Compound & Symmetry & Case & Method & Remark & Result & lab value \\
\hline
WN & Pm-3m & C substituting for N, 1 in 12 & r2SCAN & - & substitution energy 2.21 eV & - \\
half-Heusler HfRhAs & #216 & scandium on the hafnium site (Sc$_\text{Hf}$), 1 of 8 replaced & r2SCAN & - & substitution energy 0.02 eV & - \\
orthorhombic tantalum niobium molybdenum sulfide TaNbMo$_{2}$S$_{8}$ & #25 & iron on the niobium site (Fe$_\text{Nb}$), 1 of 4 replaced & MACE-MPA-0 (machine-learned potential) & doubtful: it includes the strain energy of another functional's geometry & substitution energy 2.12 eV & - \\
BaCaMg4Bi4 & Cmmm & - & HSEsol & doubtful: the gap is so narrow that the bands may be crossed or inverted & calculated bandgap energy 0.13 eV & - \\
AgPt3AlGa & Pmc21 & - & r2SCAN & - & volume per atom 15.1 Å³ per atom & - \\
tetragonal TiCo$_{2}$Pt intermetallic & #131 & neutral cobalt-site vacancy (V$_\text{Co}$) (site 2 of 2), 32-atom simulation cell, with respect to the elemental phases & MACE-MPA-0 (machine-learned potential) & - & defect formation energy 1.56 eV & - \\
AgAl3 & P4/nmm & (001) surface, 15.8 Å film & PBEsol & - & near-Fermi-level density of states (DOS, window half-width ≈ 0.2 eV) 0.357 states/eV per atom & - \\
Ag2 Be1 Sn1 Te4(100) slab & I$\bar{4}$2m, tetragonal & 12.1 Å film & HSE06 & - & calculated bandgap energy 1.14 eV & - \\
tetragonal iridium cobalt germanide IrCoGe$_{2}$ & #123 & (110) face, t$_{film}$ = 8.2 Å & vdW-DF2 & doubtful: it includes the strain energy of another functional's geometry & specific surface energy -0.18 J m⁻² & - \\
monoclinic Bi$_{2}$In$_{2}$Sb$_{2}$Te$_{9}$ & #12 & - & rVV10 & - & calculated bandgap energy 0.00 eV & - \\
cubic scandium titanium ruthenium boride ScTiRu$_{6}$B & #216 & - & HSE06 & doubtful: it includes the strain energy of another functional's geometry & energy relative to the composition-weighted average of Sc$_{2}$Ru$_{6}$B and Ti$_{2}$Ru$_{6}$B in their Fm-3m forms 13.50 meV/atom & - \\
triclinic In$_{4}$Ga$_{2}$P$_{3}$Sb$_{3}$ & #1 & germanium on the indium site (Ge$_\text{In}$) (site 2 of 2), 1 of 8 replaced & HSE06 & - & calculated electronic gap between occupied and empty levels 0.000 eV & - \\
monoclinic V$_{3}$Rh$_{2}$Pt$_{3}$ intermetallic & #6 & - & PBEsol & - & near-Fermi-level density of states (DOS, window half-width ≈ 0.4 eV) 0.981 states/eV per atom; energy relative to the composition-weighted average of V$_{3}$Rh$_{5}$ and V$_{3}$Pt$_{5}$ in their Amm2 forms -36.82 meV/atom & - \\
cubic francium rubidium gallium fluoride Fr$_{2}$RbGaF$_{6}$ & #225 & neutral fluorine-site vacancy (V$_\text{F}$), 30-atom simulation cell, with respect to the elemental phases & PBEsol & - & defect formation energy 5.63 eV & - \\
rhombohedral Ba$_{2}$SrAg intermetallic & #160 & - & r2SCAN+D3(BJ)-ATM & - & calculated bandgap energy 0.00 eV & - \\
tetragonal Y$_{4}$SiAs$_{2}$Se & #119 & sulfur on the arsenic site (S$_\text{As}$) (site 2 of 2), 1 of 8 replaced & PET-MAD-S 1.6 (machine-learned potential) & - & substitution energy -1.30 eV & - \\
trigonal TiMo$_{3}$C$_{2}$N$_{2}$ & #156 & phosphorus on the carbon site (P$_\text{C}$) (next to 3 Mo and 3 Ti), 1 of 8 replaced & r2SCAN & - & near-Fermi-level density of states (DOS, window half-width ≈ 0.4 eV) 0.334 states/eV per atom; spin polarization near E$_{F}$ -15.48 %; M$_{tot}$ per cell 3.334 μB; largest atomic spin magnetic moment 0.492 μB & - \\
monoclinic As$_{2}$Te$_{5}$ & #12 & - & r2SCAN+D3(BJ) & - & near-Fermi-level density of states (DOS, window half-width ≈ 0.4 eV) 0.180 states/eV per atom & - \\
melilite-type Ba$_{2}$MgGe$_{2}$O$_{7}$ & - & sulfur on the oxygen site (S$_\text{O}$) (next to 1 Ge), 1 of 14 replaced & PBEsol & - & substitution energy 2.40 eV & - \\
LaSF & P-6m2 & Cl substituting for F, 1 in 18 & WC & - & calculated width of the largest electronic gap close to E$_{F}$ 1.456 eV; calculated electronic gap between occupied and empty levels 1.456 eV & undoped LaSF (P4/nmm): band gap 2.71 eV (powder, diffuse reflectance) \\
rhombohedral AuSn$_{2}$Bi intermetallic & #166 & - & PET-OMat-S (machine-learned potential) & - & elastic stiffness constant C$_{44}$ 37.55 GPa; VRH Poisson's ratio 0.334; isotropic aggregate V$_{P}$ 2.908 km s⁻¹; polycrystalline shear wave velocity 1.454 km s⁻¹; Debye temperature derived from elastic moduli 160.7 K & - \\
monoclinic Mo$_{4}$Co$_{4}$GeSi$_{3}$ & #5 & arsenic on the silicon site (As$_\text{Si}$) (site 1 of 2), 1 of 9 replaced & MACE-MPA-0 (machine-learned potential) & - & substitution energy 1.73 eV & - \\
monoclinic Li$_{2}$PbSnS$_{2}$Se$_{2}$ & #5 & phosphorus on the sulfur site (P$_\text{S}$), 1 of 8 replaced & r2SCAN & - & substitution energy 2.58 eV & - \\
LiH$_{2}$N & - & neutral hydrogen-site vacancy (V$_\text{H}$) in a sheet, cell size N$_{atoms}$ = 48 & HSE06 & - & electron affinity χ 2.64 eV & - \\